First-principles data

At the r2SCAN level, AgLa₄S₇ (space group C2/m, monoclinic) (+2.4% (010) biaxial strain, out-of-plane dimension fixed) shows a mean NN distance of 2.711 Å, a shortest La–X distance (X in the first shell) of 2.778 Å and a maximum distance from La to its first-shell neighbors of 3.655 Å. According to LAK, silver dicyanamide (space group Cmcm, orthorhombic) has a theoretical lowest direct bandgap of 3.700 eV. At the mBEEF level, NiO₄V (space group P2/c, monoclinic) (uniaxially strained by -2.25% along [010]) shows a total magnetic moment per atom of 0.17 μ_B/atom. According to mTASK, CdHgMg₂Se₄ (space group I4̄2m, tetragonal) has a conduction-band effective mass of 0.23 m_0. At the optB88-vdW level, Li₃Sc₄Zn (space group P4/mmm, tetragonal) (keeping the Sc₄Pd₃Zn lattice) shows a theoretical band gap of 0.00 eV. According to PBEsol, Cd₂STe (space group R3m, rhombohedral) has a theoretical band gap of 0.00 eV. According to PBEsol, NbO₄V (space group Cmmm, orthorhombic) has a cell volume per atom of 10.8 Å3/atom. At the evGW0@PBEsol level, As₂Br₂MoW (space group P3m1, trigonal) ((0001) in-plane biaxial strain of -1%) shows a theoretical band gap of 0.91 eV. At the PBEsol level, Mg₃S₂Se (space group P6₃mc, hexagonal) shows a theoretical band gap of 2.78 eV. At the PBEsol level, AsLiSr (space group P6₃/mmc, hexagonal) shows a cell volume per atom of 23.1 Å3/atom. In the lab, AsLiSr (Pnma) shows a volume of 23.13 Å³/atom (295 K, diffraction). At the PBEsol level, CdPb4Se5 (space group I4/mmm) (+2% biaxial strain in the (110) plane) (remark: doubtful: the gap is so narrow that the bands may be inverted) shows a hole effective mass m_h* harmonically averaged over directions of 0.198 m_0. At the PBEsol level, SnTe₆Zn₅ (space group P3m1, trigonal) shows a cell volume per atom of 30.1 Å3/atom. At the LDA (VWN) level, bcc Fe (space group Im-3m) (+3% biaxial strain in the (110) plane) shows a near-Fermi-level density of states (DOS, window half-width ≈ 0.2 eV) of 0.983 states/eV per atom, an average v_F of 4.025 10⁵ m/s, a spin polarization around the Fermi energy of 41.49 % and a maximum local spin moment of 2.146 Bohr magnetons. Experiment gives unstrained Fe (Im-3m) an ordered moment of 2.2 μB (for Fe, polarized neutron diffraction). According to optB88-vdW, Hf₂Sn₃Ti₃Zr (space group Amm2, orthorhombic) has a cell volume per atom of 20.7 Å3/atom. At the r2SCAN level, copper indium diselenide (space group R3̄m, rhombohedral) shows a cell volume per atom of 20.2 Å3/atom. Measurements on CuInSe2 (I-42d) find a volume of 24.24 Å³/atom (diffraction). According to PBEsol+SOC, CrPbRh₂ (space group I4/mmm, tetragonal) (+2% (001) biaxial strain, out-of-plane dimension fixed) has a near-Fermi-level density of states (DOS, window half-width ≈ 0.4 eV) of 0.725 states/eV per atom, a maximum local spin moment of 3.086 Bohr magnetons and a magnitude of the largest atomic orbital magnetic moment of 0.004 Bohr magnetons. At the optB88-vdW level, C₈H₁₂O₄ (space group P1̄, triclinic) shows a theoretical band gap of 3.24 eV. At the PBEsol level, GeMn₁₆Si (space group C2/m, monoclinic) shows a theoretical band gap of 0.00 eV. At the PBEsol level, Fe2Mn3Pt (space group P-3m1) (-3.6% biaxial strain in the (0001) plane) shows an out-of-plane strain normal to (0001) of 2.808 %. According to HISS, Ag₁₂Al₅Ga (space group P6̄2m, hexagonal) has a near-Fermi-level density of states (DOS, window half-width ≈ 0.4 eV) of 0.232 states/eV per atom. At the PBEsol level, CdHg₂S₂Se (space group R3m, rhombohedral) (remark: without LO-TO splitting) shows a top zone-centre optical mode of 281 cm⁻¹. At the r2SCAN level, CoGaZr₄ (space group P4/mcc, tetragonal) shows a near-Fermi-level density of states (DOS, window half-width ≈ 0.4 eV) of 1.190 states/eV per atom. At the optPBE-vdW level, FeRe₃ (space group P6₃/mmc, hexagonal) (keeping the Mn₃Fe lattice) shows a theoretical band gap of 0.00 eV. According to LDA, Bi₃GaSnZn (space group Imm2, orthorhombic) (keeping the ZnGaSnSb₃ lattice) has a near-Fermi-level density of states (DOS, window half-width ≈ 0.2 eV) of 0.100 states/eV per atom. At the LDA level, K2PbTa2O7 (space group I4/mmm) shows a conduction-band effective mass of 0.44 m_0. According to r2SCAN+SOC, C₂N₅Nb₆Ti (space group Imm2, orthorhombic) (remark: doubtful: it includes the strain energy of another functional's geometry) has a formation energy of -1.11 eV per atom. At the r2SCAN+D3(BJ) level, Pt₂S₂Se₄Sn (space group Cm, monoclinic) shows a formation energy of -0.49 eV per atom. At the PBEsol level, CuInPdTa (space group F4̄3m, cubic) shows a lowest optical-branch frequency at the BZ center (negative for an imaginary mode) of 122.8 cm⁻¹. At the HSE06+D3(BJ) level, C₂H₄S₂ (space group Pna2₁, orthorhombic) shows a theoretical lowest direct bandgap of 3.249 eV. At the r2SCAN level, diyttrium carbide electride (strained +1.8% in shear between [0001] and [112̄0]) shows a near-Fermi-level density of states (DOS, window half-width ≈ 0.2 eV) of 0.759 states/eV per atom, an average v_F of 2.257 10⁵ m/s, an E(ε) − E(0) of 0.361 meV/atom and a shearing stress (τ) of 0.268 GPa. According to HSE06, Ba2Bi2O5 (space group P21/c) has an onset energy of strong light absorption (abs. coeff. 10/μm) of 3.986 eV, a reflectivity at 589 nm of 14.81 %, a real refractive index (589 nm) of 2.251, a k at 589 nm of 0.000, a real refractive index (193 nm) of 2.229 and a k at 193 nm of 1.329. At the MGGAC level, Nb₂SeTe₅Zr (space group P3m1, trigonal) shows a near-Fermi-level density of states (DOS, window half-width ≈ 0.2 eV) of 0.611 states/eV per atom.